Calculated properties

AM05 predicts that epsilon-Fe2N-type vanadium hemicarbide (remark: without LO-TO splitting) has a top zone-centre optical mode of 747 cm^-1.

LAK predicts that PbSiGe<sub>2</sub> in Pmm2 has a heat of formation of 0.26 eV per atom.

MACE-MPA-0 (machine-learned potential) predicts that Sr<sub>2</sub>HgO<sub>3</sub> in R-3m has a lowest zone-centre optic mode frequency (negative when imaginary) of 69.96 cm^-1.

PBEsol gives Sc4TiVCo6 in C2/m a cell volume per atom of 13.8 Å^3/atom.

r2SCAN gives ScAl<sub>2</sub>F<sub>9</sub> in P-3m1 (remark: doubtful) a m<sub>h</sub>* (harmonic average over directions) of 2.766 mₑ.

HSE06 gives Pt<sub>6</sub>InSi in P4/mmm (remark: without LO-TO splitting) a top zone-centre optical mode of 209 cm^-1.

r²SCAN+rVV10 predicts that Sc<sub>2</sub>CH<sub>2</sub> in P-3m1 (+1% biaxial strain parallel to (0001), zero out-of-plane strain) has a N(E) within ~0.2 eV of E<sub>F</sub> of 0.119 states/eV per atom, an E(ε) − E(0) of 2.175 meV/atom and a mean in-plane normal stress in the tension-positive convention of 3.187 GPa.

WC predicts that Ca<sub>2</sub>SrO<sub>3</sub> in P-3m1 has a computed electronic band gap of 3.49 eV.

PET-MAD-S 1.6 (machine-learned potential) predicts that BeZnSi<sub>2</sub>As<sub>4</sub> in I-4 has a lowest zone-centre optic mode frequency (negative when imaginary) of 103.7 cm^-1.

PBEsol predicts that rock-salt zirconium monocarbide in Fm-3m has a N(E) within ~0.2 eV of E<sub>F</sub> of 0.152 states/eV per atom, a mean magnitude of the group velocity on the Fermi surface of 5.632 10⁵ m/s, a polarization-averaged intraband plasma energy of 3.211 eV and a ρ × λ (directional average) of 30.50 10⁻¹⁶ Ω m².

rev-vdW-DF2 predicts that MgZn<sub>2</sub>WAs<sub>4</sub> in I-42m has a N(E) within ~0.2 eV of E<sub>F</sub> of 0.130 states/eV per atom.

SOGGA11 gives chromium diarsenide (CrAs<sub>2</sub>) in P6<sub>3</sub>/mmc a second-order elastic constant C<sub>44</sub> of 49.38 GPa, a Poisson's ratio (Hill) of 0.325, a longitudinal wave speed c<sub>L</sub> in a polycrystal of 5.118 km/s, a v<sub>t</sub> (polycrystal) of 2.604 km/s and a Debye temperature from elastic wave velocities of 335.0 K.

r2SCAN gives NiNbVO<sub>6</sub> in P1 a Debye temperature from elastic wave velocities of 408.3 K.

PBEsol predicts that LaCu<sub>4</sub>In<sub>2</sub> in I4/mmm (remark: without LO-TO splitting) has a top zone-centre optical mode of 249 cm^-1.

PBEsol gives Na<sub>2</sub>YInI<sub>6</sub> in R3 a shear modulus (VRH average) of 4.59 GPa, a Hill-averaged Young's modulus of 12.43 GPa, a second-order elastic constant C<sub>11</sub> of 19.08 GPa, a second-order elastic constant C<sub>12</sub> of 10.93 GPa, a second-order elastic constant C<sub>13</sub> of 11.82 GPa and a second-order elastic constant C<sub>33</sub> of 19.92 GPa.

HSE06 gives K2CdSiSe4 in I-42m a heat of formation of -0.86 eV per atom.

PET-OMAD-S (machine-learned potential) gives IrPt in P4/nmm a bulk modulus of 305 GPa. Measurements on Ir0.5Pt0.5 (fcc solid solution, Fm-3m) find a bulk modulus of 321 GPa (300 K, synchrotron XRD in diamond anvil cell).

r2SCAN predicts that La<sub>3</sub>Y<sub>3</sub>In<sub>3</sub>Mg<sub>2</sub>Al in Imm2 has a lowest zone-centre optic mode frequency (negative when imaginary) of 35.27 cm^-1.

SevenNet-0 (machine-learned potential) gives Y<sub>5</sub>In in P4/mmm a shear modulus (VRH average) of 5.77 GPa, a Hill-averaged Young's modulus of 16.59 GPa, a second-order elastic constant C<sub>11</sub> of 51.45 GPa, a second-order elastic constant C<sub>12</sub> of 43.80 GPa, a second-order elastic constant C<sub>13</sub> of 39.83 GPa and a second-order elastic constant C<sub>33</sub> of 47.83 GPa.

PBEsol gives cadmium(II) oxide (CdO) in P6<sub>3</sub>mc a lowest zone-centre optic mode frequency (negative when imaginary) of 35.51 cm^-1.

HSE06 predicts that B<sub>2</sub>AsN in P-4m2 (+1.5% biaxial strain parallel to (001), zero out-of-plane strain) has a computed minimum direct band gap of 0.712 eV, an E(ε) − E(0) of 6.682 meV/atom and a mean in-plane normal stress in the tension-positive convention of 7.306 GPa.

PBEsol predicts that Zr<sub>2</sub>SnN in R-3m has a bulk modulus of 147 GPa.

PBEsol predicts that CdIn<sub>2</sub>HfO<sub>6</sub> in R3 (remark: without LO-TO splitting) has a top zone-centre optical mode of 635 cm^-1.

r2SCAN predicts that LaY<sub>3</sub>Sb<sub>2</sub>Se<sub>2</sub> in Pm has a heat of formation of -1.76 eV per atom.

AM05 gives MgMnCo<sub>4</sub>Au<sub>2</sub>N<sub>2</sub> in I4/mmm a net magnetic moment μ of 0.74 Bohr magnetons per atom.

PBEsol predicts that GaAl<sub>2</sub>BN<sub>4</sub> in I-4 (-3% biaxial strain parallel to (001), zero out-of-plane strain) has a mean distance to the closest neighbouring atom of 1.691 Å, a shortest B nearest-neighbour distance of 1.584 Å and a distance from B to its farthest first-shell neighbor of 1.584 Å.

HSE06 gives CdGa3 in P4/mmm a computed electronic band gap of 0.00 eV.

MACE-MPA-0 (machine-learned potential) gives Hf<sub>2</sub>CCd in R3m a cell volume per atom of 17.7 Å^3/atom.

r2SCAN predicts that SnGe5C2 in R3m has a crystal density of 5.600 g/cm³, a mean distance to the closest neighbouring atom of 2.132 Å, a cell parameter a of 3.734 Å, a lattice parameter c of 37.26 Å and a C-site bond length averaged over the 4 nearest neighbours of 2.090 Å.

PET-OMat-S (machine-learned potential) gives Ir<sub>2</sub>CuSn in Fm-3m a bulk modulus of 204 GPa.

HSE06 predicts that KAlS<sub>2</sub> in I-4m2 has a cell volume per atom of 22.8 Å^3/atom.

HISS predicts that HfPSe in Immm has a cell volume per atom of 18.7 Å^3/atom.